Calculated properties

gallium mononitride, +3% biaxial strain in the (11-20) plane by BEEF-vdW => cell volume per atom 12.4 Å³/atom [experiment: unstrained GaN (P63mc): volume 11.52 Å³/atom (diffraction)]
Rb₂MoF₄Br₂ (#139) by HISS => magnetization M 0.22 Bohr magnetons per atom
Sr₆Se₃TeS₂ (#12) by DFT-PBEsol (remark: without LO-TO splitting) => top zone-centre optical mode 204 1/cm
MnGa4 (Im-3m) by r2SCAN+rVV10 => near-Fermi-level density of states (DOS, window half-width ≈ 0.4 eV) 0.242 states/eV per atom, largest local spin magnetic moment μ_spin 1.926 Bohr magnetons [experiment: ordered moment 0.8 μB (cubic PtHg4 type, for Mn, 1.5 K, neutron powder diffraction)]
CaMgSi₂Ge (#6) by DFT-PBEsol => ω_max(Γ) of the simulation cell 394.7 1/cm, ΔH_mix relative to CaMgSi₃ (Pmn21) and CaMgGe₃ (Pmn21) 12.20 meV per atom
LiZn2GaSe4 (I-42m) by DFT-HSE06 => ΔHf -0.96 eV per atom
BaSrLuAsO₆ (#216) by BLYP => direction-averaged optical dielectric constant 4.355, static refractive index n(0) averaged over directions 2.087, Δn (ne − no) 0.000
KHO (#36) by evGW0@r2SCAN => calculated energy gap 7.15 eV